Within GGA-PBEsol, BaEu4Mg (P4/mmm) is found to have a bulk modulus of 16 GPa. V2W (#139) was studied in WC, where its density of states within about 0.2 eV of the Fermi level equals 1.174 states/eV per atom and its mean Fermi velocity equals 4.189 10⁵ m/s. Ga3NP2 (#44) (+1.6% biaxial strain in the (001) plane) was studied in MACE-MPA-0+D3(BJ) (machine-learned potential), where its volume equals 17.1 Å³/atom. Pt4Pd6LiAg (#139) was studied in r2SCAN+rVV10, where its density of states within about 0.4 eV of the Fermi level equals 1.193 states/eV per atom. B1 cadmium selenide (+1.2% biaxial strain in the (110) plane) was studied in TASK, where its theoretical smallest direct gap equals 2.125 eV. Experimentally, unstrained CdSe (P63mc) has a band gap of 1.7 eV (bulk). Pb2ZrTiO6 (PZT 50/50) (#8) (-4.5% biaxial strain in the (010) plane, other dimensions held) was studied in r²SCAN (remark: without LO-TO splitting), where its highest zone-center phonon frequency equals 851 cm-1. SrRhCl6 (#166) was studied in SevenNet-l3i5 (machine-learned potential) (remark: doubtful: it relaxed to a cell whose proportions differ from the given one's by over 8%; without LO-TO splitting), where its highest zone-center phonon frequency equals 295 cm-1. Sn2GeSi (#8) was studied in PET-MAD-S 1.6 (machine-learned potential), where its volume equals 22.7 Å³/atom. Within MACE-MPA-0 (machine-learned potential), NiAg3 (#47) (remark: doubtful: it relaxed to a cell whose proportions differ from the given one's by over 8%) is found to have a formation energy of 0.18 eV/atom. Ta2HfB6 (P6/mmm) was studied in rev-vdW-DF2, where its density of states within about 0.2 eV of the Fermi level equals 0.265 states/eV per atom. TiTaNb2W4 (#12) was studied in HSE (remark: doubtful: it includes the strain energy of another functional's geometry), where its formation energy equals -0.01 eV/atom. Within Vashishta (force field), InP (indium phosphide) (+1% biaxial strain in the (110) plane) (remark: without LO-TO splitting) is found to have a highest zone-center phonon frequency of 313 cm-1. In the lab, unstrained InP (zinc blende (B3), F-43m) shows a highest zone-centre phonon of 306.9 cm⁻¹ (confocal micro-Raman). Ta2NbOs3Rh6 (C2/m) was studied in GGA-PBEsol, where its volume equals 14.4 Å³/atom. Within DFT-LDA, Sr4YSc7O16 (#6) (at 2 GPa) is found to have a theoretical band gap of 3.33 eV. Li3Zn (#139) (on the lattice of Pd3Zn) was studied in HSE, where its lowest optical phonon at the zone centre (negative if imaginary) equals 192.4 cm⁻¹. Within rev-vdW-DF2, CuNCO (#63) is found to have a volume of 13.2 Å³/atom.